{"formula": "magnesium cadmium telluride MgCd₃Te₄", "sg": "No. 38", "case": "Bi substituting for Te (next to 2 Cd and 2 Mg), sublattice concentration 1/16", "xc": "r²SCAN", "lattice constant a [Å]": 4.585, "lattice constant b [Å]": 9.236, "lattice constant c [Å]": 13.24, "mean distance from the doped site to its 4 nearest neighbours [Å]": 2.861, "change in volume per atom [%]": 0.469}
{"formula": "intermetallic HfAuAg", "sg": "No. 129", "case": "(100) surface plane, thickness t = 8.6 Å", "xc": "TM", "remark": "doubtful: it includes the strain energy of another functional's geometry", "surface energy [J/m2]": 1.99}
{"formula": "titanium cobalt boride Ti₂Co₆B", "sg": "No. 225", "case": "(111) surface plane, thickness t = 16.7 Å", "xc": "GGA-PBEsol", "density of states within about 0.2 eV of the Fermi level [states/eV per atom]": 0.900, "spin polarisation near the Fermi level [%]": -14.87, "largest spin moment on one atom [μB]": 0.635}
{"formula": "SnWS₂Se₂", "case": "two-dimensional crystal", "xc": "LDA", "density of states within about 0.4 eV of the Fermi level [states/eV per atom]": 0.388}
{"formula": "SrH₁₂O₆Cl₂", "sg": "No. 150", "case": "Te substituting for Cl, sublattice concentration 1/4", "xc": "r2SCAN+D3(BJ)", "substitution energy [eV]": 3.58}
{"formula": "gallium aluminum arsenide GaAl₂As₃", "sg": "No. 36", "xc": "GGA-PBEsol", "volume [Å³/atom]": 23.0}
{"formula": "In5As2Sb3", "sg": "C2/m", "case": "neutral Sb vacancy (site 1 of 2), 30-atom cell", "xc": "GGA-PBEsol", "density of states within about 0.4 eV of the Fermi level [states/eV per atom]": 0.461}
{"formula": "magnesium hafnium carbide MgHf₂C", "sg": "No. 160", "case": "(112̄0) surface plane, thickness t = 8.1 Å", "xc": "PET-MAD-S 1.6 (machine-learned potential)", "surface energy [J/m2]": 2.14}
{"formula": "silver iron zirconium fluoride AgFeZr₂F₁₁", "sg": "No. 12", "case": "Hf substituting for Zr, sublattice concentration 1/4", "xc": "WC", "remark": "doubtful: it includes the strain energy of another functional's geometry", "substitution energy [eV]": -0.32}
{"formula": "sodium lithium rhodium chloride Na₂LiRhCl₆", "sg": "No. 146", "xc": "HSE", "computed widest gap near the Fermi level [eV]": 3.697, "computed gap between filled and empty levels [eV]": 3.697}
{"formula": "Fe2Al3", "sg": "I4/mmm", "xc": "MEAM (force field)", "remark": "without LO-TO splitting", "highest zone-center phonon frequency [cm-1]": 321}
{"formula": "Cr3Si-type Nb₃Si", "case": "Ge substituting for Si, sublattice concentration 1/8", "xc": "LDA", "density of states within about 0.4 eV of the Fermi level [states/eV per atom]": 1.091}
{"formula": "Ba3Sr5Mg", "sg": "Imm2", "xc": "GGA-PBEsol", "computed band gap [eV]": 0.00}
{"formula": "TaRu3Ge2", "sg": "P4/mmm", "xc": "GGA-PBEsol", "bulk modulus [GPa]": 253}
{"formula": "orthorhombic TlO4Cl", "sg": "Pnma", "measured": "volume 17.02 Å³/atom (diffraction)", "xc": "r²SCAN", "volume [Å³/atom]": 16.7}
{"formula": "ZnGa2Se3Te", "sg": "C2", "xc": "HSE12", "computed band gap [eV]": 2.17}